Simulation summary

compound; space group; case; functional; volume [Å³ per atom]; experimental value
ScTiP₂; R-3m, rhombohedral; at 5 GPa; r2SCAN meta-GGA; 16.3; -
Co2RuSi2; I4/mmm; +2% biaxial strain in the (001) plane; PET-OMat-S (machine-learned potential); 12.6; -
RbNa₂TeF; P4/mmm, tetragonal; -; HSE06 hybrid DFT; 26.2; -
TiSe; P-6m2; -; HSE12; 16.5; TiSe (P63/mmc): volume 17.06 Å³/atom (diffraction)
L21 FeCo₂Ge; -; -; MS-PBEl; 11.6; -
InTeS; Cmcm, orthorhombic; at 3 GPa; TM; 24.4; -
Sr₂Ni₂GaGe; P4mm, tetragonal; -; SevenNet-l3i5 (machine-learned potential); 23.6; -
Rb₂LiScCl₆; Fm-3m, cubic; -; MACE-MPA-0 (machine-learned potential); 26.7; -
InGaSbAs; Cc, monoclinic; -; r2SCAN meta-GGA; 28.5; -
MgLu₂SiO₆; I4/m, tetragonal; -; SevenNet-0 (machine-learned potential); 10.2; -
In₂Sn; C2/m, monoclinic; -; SOGGA11; 27.6; -
Ba₂CuO₃; Immm, orthorhombic; +0.75% biaxial strain in the (001) plane; r2SCAN meta-GGA; 17.2; -
Ca₂NH; P-3m1, trigonal; -; HSE06 hybrid DFT; 16.3; Ca2NH (Fd-3m): volume 16.28 Å³/atom (293 K, diffraction)
In₄Al₂PSb₅; P3m1, trigonal; +1.5% biaxial strain in the (0001) plane; DFT (PBEsol); 31.8; -
Ga3AlAs4; P-4m2; -; r²SCAN+D4; 22.5; -
La₂AgCuSi₂; P-6m2, hexagonal; -; r2SCAN meta-GGA; 22.7; -